Calculated properties

According to DFT (PBE), SnSiGe₈C₂ (#8) (+0.8% biaxial strain in the (010) plane) has a calculated VBM–CBM gap of 0.00 eV. At the HSE06 hybrid DFT level, Al₂GaBSb₄ (#25) shows a calculated VBM–CBM gap of 0.78 eV. At the PBE0@PBE level, Zn₂SSe (#160) (+2.4% uniaxial strain along [0001]) shows a calculated VBM–CBM gap of 3.16 eV. According to GW (G0W0@PBE), GeTiO₃ (#99) has a calculated VBM–CBM gap of 3.00 eV. At the B3LYP level, WSeTe (#38) shows a calculated VBM–CBM gap of 1.44 eV. In the lab, HfLaNO2 (Pnma) shows a band gap of 3.35 eV. At the MS2 level, HfLaNO₂ (#51) shows a calculated VBM–CBM gap of 1.45 eV. At the r2SCAN meta-GGA level, Co₃Fe₃Si₂ (#160) (-4.5% biaxial strain in the (0001) plane) shows a calculated VBM–CBM gap of 0.00 eV. At the BLYP level, NbTi2Si6 (C222) shows a calculated VBM–CBM gap of 0.00 eV. According to GW (G0W0@LDA), FeNaN (#186) (+1% biaxial strain in the (10-10) plane) has a calculated VBM–CBM gap of 0.51 eV. At the DFT (PBE) level, SiGe₇ (#215) (-0.5% biaxial strain in the (001) plane) (remark: doubtful: the gap is so narrow that the bands may be crossed or inverted) shows a calculated VBM–CBM gap of 0.06 eV. According to HSE06@PBE, HfSnS4 (P-3m1) has a calculated VBM–CBM gap of 1.81 eV. Measurements on ReW3 (A15, Pm-3n) find a band gap of 0 eV (a metal, no gap). According to SCAN, ReW₃ (#71) has a calculated VBM–CBM gap of 0.00 eV. According to PBE+D3(BJ), In₃Se₂S (#8) (-3% biaxial strain in the (001) plane) has a calculated VBM–CBM gap of 0.98 eV. At the DFT (PBEsol) level, Na2Sn2O3 (R-3m) shows a calculated VBM–CBM gap of 1.49 eV. At the HSEsol level, rhombohedral AlBiO₃ (#161) (+1.2% uniaxial strain along [0001]) shows a calculated VBM–CBM gap of 4.13 eV. As measured, unstrained Cr2HgS4 (spinel, Fd-3m) has an optical gap of 1.4 eV (298 K). According to DFT-LDA, spinel Cr₂HgS₄ (-3% uniaxial strain along [001], other dimensions held) has a calculated VBM–CBM gap of 0.00 eV. According to DFT-LDA, Al₂BiLaO₆ (#132) (-2% biaxial strain in the (001) plane) has a calculated VBM–CBM gap of 2.59 eV. As measured, Bi (phase not stated) has a band gap of 0.8 eV (monolayer, planar honeycomb bonded to SiC(0001), topologically nontrivial gap). At the DFT-LDA level, Bi (#225) shows a calculated VBM–CBM gap of 0.00 eV. At the GW (G0W0@PBE) level, AlBN2 (R3m) (at 5 GPa) shows a calculated VBM–CBM gap of 4.57 eV. According to HSE06 hybrid DFT, SnSi₃O₈ (#12) has a calculated VBM–CBM gap of 5.31 eV. At the RPBE level, ZrC (R3m) shows a calculated VBM–CBM gap of 0.61 eV. At the DFT-LDA level, CdZn3Te4 (P3m1) shows a calculated VBM–CBM gap of 0.76 eV. At the r2SCAN meta-GGA level, SiC₇ (#215) (+2.4% biaxial strain in the (001) plane) shows a calculated VBM–CBM gap of 2.32 eV. According to PBE0@PBE, MgSn2ZnO4 (P4mm) has a calculated VBM–CBM gap of 2.61 eV.